Calculated properties

ferroelectric orthorhombic HfO2, [100]–[010] shear strain: +3.6% / r2SCAN (remark: without LO-TO splitting) / maximum zone-center phonon frequency (no LO-TO splitting): 746 cm-1; vs experimental value: unstrained HfO2 (monoclinic, P21/c): highest zone-centre phonon 774 cm⁻¹ (highest Raman-active mode, Raman spectroscopy)
Cs2Rb2Au2HCl (P2/m) / HISS / bulk modulus B: 10 GPa
TiMoRuPt (Pmmm) / HSE12s+SOC / density of states within about 0.2 eV of the Fermi energy: 0.787 states/eV per atom / average electron speed at the Fermi level: 5.089 10⁵ m/s
Mg4IrPtAl2 (P-6m2) / SCAN+rVV10 / formation enthalpy: -0.76 eV per atom
YGaOSe2 (P4/nmm) / HISS+SOC / calculated minimum direct band gap: 2.048 eV / hole conductivity effective mass (directional harmonic mean): 0.499 m0
cooperite (PtS), -1.6% isotropic strain within the (110) plane / optB86b-vdW / calculated minimum direct band gap: 0.452 eV; vs experimental value: unstrained PtS (tetragonal, B17, P42/mmc): optical gap 0.8 eV (polycrystal)
ordered Ta0.5Nb0.5C (Pmmn) / MACE-MPA-0 (machine-learned potential) / formation enthalpy: -0.59 eV per atom
TiS2 (C2/m) / HSE12 / calculated minimum direct band gap: 1.171 eV
Y2ZnGeO6 (R3) / r2SCAN+D3(BJ)-ATM (remark: doubtful) / hole conductivity effective mass (directional harmonic mean): 1.993 m0
HfMo2Se5Te (Cm) / r2SCAN+rVV10 / cell volume per atom: 23.3 Å³/atom
NaGaAs (C2/m), +2.25% shear strain between [001] and [010] / r2SCAN (remark: without LO-TO splitting) / maximum zone-center phonon frequency (no LO-TO splitting): 263 cm-1
Cs3CuF6 (P-1), pressure: 6 GPa / r2SCAN+D3(BJ)-ATM / highest spin moment of any atom: 1.228 μ_B
InSn (P4/mmm), uniaxial strain ∥ [100]: +2% / SevenNet-0 (machine-learned potential) / energy difference ΔE with respect to the unstrained lattice: 0.352 meV atom⁻¹ / axial stress under uniaxial loading (tensile positive): 0.190 GPa
ordered In0.75Al0.25N (R3m) / r2SCAN / calculated density: 6.218 g/cm³ / avg. NN distance r_NN: 2.052 Å / lattice parameter a: 3.418 Å / lattice constant c: 33.84 Å / average N-site bond length (4 nearest neighbors): 2.103 Å
Na2CrOCl5 (Cm) / HSE06 (remark: without LO-TO splitting) / maximum zone-center phonon frequency (no LO-TO splitting): 1016 cm-1
LaNbSe4 (P2/c) / PBEsol (remark: doubtful) / direction-averaged optical dielectric constant: 15.01 / long-wavelength index of refraction (isotropic average): 3.874
Zn2Al (I4/mmm) / optB88-vdW / density of states within about 0.2 eV of the Fermi energy: 0.275 states/eV per atom / average electron speed at the Fermi level: 13.32 10⁵ m/s
LiCuGa2Se4 (I-4) / PBEsol / formation enthalpy: -0.67 eV per atom
Cu2SiTe3 (Cmc21) / SevenNet-0 (machine-learned potential) (remark: without LO-TO splitting) / maximum zone-center phonon frequency (no LO-TO splitting): 320 cm-1
Ta2NbPt (P4/mmm) / r2SCAN+SOC / cell volume per atom: 17.1 Å³/atom
TiN (P-6m2) / MS-B86bl / formation enthalpy: -1.32 eV per atom; vs experimental value: TiN (fcc, Fm-3m): formation enthalpy -338 kJ/mol
SrPbCu2O2Te2 (P3m1) / r2SCAN+rVV10 / lowest zone-center optical phonon frequency (negative if imaginary): 32.40 cm-1
MgTi2Au3 (P4/mmm) / PBEsol+DMFT / highest long-lived on-site d-electron moment in the paramagnetic (PM) phase: 0.527 μ_B / largest instantaneous d-shell magnetic moment: 1.714 μ_B / quasiparticle mass enhancement: 1.474
Hf6NiSb2 (P-62m) / r2SCAN / calculated density: 12.36 g/cm³ / avg. NN distance r_NN: 2.792 Å / lattice parameter a: 7.668 Å / lattice constant c: 3.621 Å / average Sb-site bond length (9 nearest neighbors): 2.969 Å; vs experimental value: a = 7.656, c = 3.621 Å (single crystal, single-crystal X-ray diffraction)
NbNi4Ga (C2/m) / HSE06 (remark: doubtful: it relaxed to a cell whose proportions differ from the given one's by over 8%; without LO-TO splitting) / maximum zone-center phonon frequency (no LO-TO splitting): 275 cm-1
Cu3Au-type PtNi3, +1.5% isotropic strain within the (001) plane / MEAM (force field) / energy difference ΔE with respect to the unstrained lattice: 4.163 meV atom⁻¹ / average of the two in-plane principal stresses (tension taken as positive): 3.650 GPa
Mg3BeN2O (P4/mmm) / PET-OMAD-S (machine-learned potential) / second-order elastic constant C44: 21.44 GPa / Poisson's ratio (Voigt–Reuss–Hill average): 0.323 / polycrystalline longitudinal sound velocity: 8.322 km/s / polycrystalline shear wave velocity: 4.259 km/s / θ_D from elastic constants: 653.3 K
InB2N2P (I-4m2) / PBEsol / cell volume per atom: 10.7 Å³/atom
NiPtCu8 (P4/m) / PET-MAD-S 1.6 (machine-learned potential) / cell volume per atom: 11.8 Å³/atom
WCu5Al4 (P4/mmm) / SevenNet-l3i5 (machine-learned potential) (remark: doubtful: it relaxed to a cell whose proportions differ from the given one's by over 8%) / bulk modulus B: 130 GPa
BeCN2 (I-4m2), uniaxial strain ∥ [001]: -2% / PET-OMat-S (machine-learned potential) (remark: without LO-TO splitting) / maximum zone-center phonon frequency (no LO-TO splitting): 2158 cm-1
low-pressure Mg3BN3, +1.5% biaxial (0001) strain at constant perpendicular cell length / HSE06 / calculated minimum direct band gap: 2.462 eV / energy difference ΔE with respect to the unstrained lattice: 4.218 meV atom⁻¹ / average of the two in-plane principal stresses (tension taken as positive): 3.510 GPa